Calculated properties

fcc Au, (111) surface, 9.5 Å film by PBEsol → work function 5.26 eV [experimental value: work function = 5.5 eV ((111) face, two-photon photoemission)]
ZrB2, (11-20) film, about 8 Å thick, with Hf for the outermost Zr by r2SCAN → work function 4.33 eV